DFT results

With DD-RSH-CAM+SOC, we obtain for tetragonal LaNaOTe (P4/nmm) a calculated energy band gap of 3.1 eV.

Calculations on orthorhombic LaY₂Cd (Pmm2) with PBEsol yield a density of states N(E) averaged over approximately EF ± 0.2 eV of 1.217 states/eV per atom, an avg. Fermi velocity vF of 2.348 10⁵ m/s, a G_VRH of 22.93 GPa, a Young's modulus (Voigt–Reuss–Hill average) of 58.40 GPa, a polarization-averaged intraband plasma energy of 2.788 eV and a directionally averaged resistivity–mean free path product of 18.95 10⁻¹⁶ Ω m².

Calculations on rhombohedral ScCa₂BiO₆ (R3) (+1.12% shear, axes [0001] and [112̄0]) with HSE06 yield a calculated energy band gap of 3.9 eV.

With PBEsol, we obtain for rhombohedral MgZrN₂ (R3̄m) ((0001) biaxial strain, ε∥ = -3%, ε⊥ = 0) a strain energy Es of 37.14 meV per atom and a mean biaxial stress (tension positive) of -18.40 GPa.

Calculations on monoclinic NaSbO₂ (C2/c) with LDA (remark: doubtful: it includes the strain energy of another functional's geometry) yield a ΔEf of -1.7 eV atom⁻¹.

Calculations on tetragonal MgFeNi₂C (P4/mmm) (uniaxial ε_[100] = -1.5%, ε⊥ = 0) with r²SCAN yield a density of states N(E) averaged over approximately EF ± 0.2 eV of 0.548 states/eV per atom, a spin polarization ratio near the Fermi energy of 15.03 % and a highest spin moment of any atom of 2.378 μ_B.

With r²SCAN, we obtain for CdHg2S3 (Cc) (remark: without LO-TO splitting) a highest optical phonon frequency at Γ of 290 cm-1.

Calculations on tetragonal RuCo₈ (I4/mmm) with r²SCAN yield a lowest optical-branch frequency at the BZ center (negative for an imaginary mode) of 156.1 cm-1.

With PBEsol, we obtain for orthorhombic Ba₂Cu₃S₅ (Cmmm) ((001) biaxial strain, ε∥ = +3%, ε⊥ = 0) a lowest optical-branch frequency at the BZ center (negative for an imaginary mode) of 35.44 cm-1.

With r²SCAN, we obtain for monoclinic CuNbO₃ (C2/m) a V/N of 14 Å³ per atom. When it is measured, the volume is 13.54 Å³/atom (diffraction).

With r²SCAN+rVV10, we obtain for tetragonal CaSc₂Au₃ (P4/mmm) a V/N of 20 Å³ per atom.

Calculations on cubic BaSrMgMoO₆ (F4̄3m) with DD-r²SCANH yield a calculated energy band gap of 4.2 eV.